Task: estimate the hybrid DFT (HSE06) result for Tl2AgCuF6 [Fm-3m].
Answer: total magnetic moment per atom 0.00 μB per atom

Q: What does G₀W₀@r2SCAN, before the exciton give for monoclinic yttrium(III) chloride [C2/m, monoclinic]?
A: The theoretical G0W0 band gap without excitonic effects is 7.70 eV.

Q: What does PBE0 give for orthorhombic CsSnBi [Imm2, orthorhombic]?
A: The ΔHf is -0.33 eV per atom.

Q: What does r2SCAN+rVV10 give for monoclinic CrReO5 [C2/c, monoclinic]?
A: The ΔHf is -1.79 eV per atom.

Task: estimate the DFT (r2SCAN) result for tetragonal LiGdCl4 [I41/a, tetragonal].
Answer: largest site-resolved magnetic moment 6.97 μ_B, magnetisation μ0M 0.59 T and energy of the lowest non-ferromagnetic order relative to the ferromagnetic state 0.0 meV per magnetic atom

Q: What does r2SCAN+U give for La2CrO2Cl4 [P-1]?
A: The total magnetic moment per atom is 0.00 μB per atom.

Task: estimate the r2SCAN+rVV10 result for triclinic LiH5TeO6 [P1, triclinic].
Answer: ΔHf -1.22 eV per atom

Q: What does r2SCAN+rVV10 give for Sb4O4(SO4)(OH)2 [Pca21]?
A: The total magnetic moment per atom is 0.00 μB per atom.

Task: estimate the r2SCAN+U result for natisite-type lithium titanium silicate.
Answer: theoretical lowest direct bandgap 4.30 eV

Q: What does r2SCAN+rVV10 give for monoclinic ordered K0.3Li0.7BeP [Pm, monoclinic]?
A: The ρ_calc is 1.86 g/cm3, the E_hull (compound itself excluded from the hull) is 36 meV per atom and the cohesive energy is 3.55 eV per atom.

Q: What does DFT (PBE) give for cubic LiTaOsSi [F-43m, cubic]?
A: The theoretical band gap is 0.46 eV.

Q: What does DFT (r2SCAN) give for monoclinic CsCu2F5 [C2/c, monoclinic]?
A: The cell volume per atom is 15.5 Å³ per atom.
Experiment gives CsCu2F5 (P21/c) a volume of 15.53 Å³/atom (293 K, diffraction).

Q: What does r2SCAN+rVV10 give for hexagonal CsMoBr3 [P-6m2, hexagonal] (remark: the magnetic order is undecided)?
A: The largest site-resolved magnetic moment is 0.70 μ_B, the magnetisation μ0M is 0.00 T and the energy of the lowest non-ferromagnetic order relative to the ferromagnetic state is 0.0 meV per magnetic atom.

Q: What does DFT (r2SCAN) give for tetragonal palladium tetrafluoride [I4/mmm, tetragonal]?
A: The ΔHf is -1.21 eV per atom.

Task: estimate the DFT (r2SCAN) result for CaBeVN3 [P21/c].
Answer: total magnetic moment per atom 0.00 μB per atom

Task: estimate the r2SCAN+U result for Mg3Ni2Ga2O8 [C2/m].
Answer: total magnetic moment per atom 0.00 μB per atom

Q: What does DFT (r2SCAN) give for cubic Lu4Os7Ge6 [Im-3m, cubic]?
A: The total magnetic moment per atom is 0.09 μB per atom.

Q: What does r2SCAN+U give for triclinic Fe3O4F [P-1, triclinic]?
A: The cell volume per atom is 11.4 Å³ per atom.

Q: What does r2SCAN+U give for tetragonal ZnCo3Fe8O16 [P-4m2, tetragonal]?
A: The largest site-resolved magnetic moment is 4.01 μ_B, the magnetisation μ0M is 1.20 T and the energy of the lowest non-ferromagnetic order relative to the ferromagnetic state is -77 meV per magnetic atom.

Task: estimate the DFT (r2SCAN) result for tetragonal Zr4FeNi [I422, tetragonal].
Answer: ΔHf -0.13 eV per atom

Task: estimate the DFT (r2SCAN) result for orthorhombic YHfSn [Pnma, orthorhombic].
Answer: B0 84 GPa

Task: estimate the DFT (r2SCAN) result for Ta4V3W6Al3 [Pmm2].
Answer: total magnetic moment per atom 0.00 μB per atom

Task: estimate the r2SCAN+U result for Sr3NiRhO6 [R-3c].
Answer: ΔHf -2.25 eV per atom

Q: What does DFT (r2SCAN) give for monoclinic Sr2AcOsO6 [P21/c, monoclinic]?
A: The ΔHf is -2.60 eV per atom.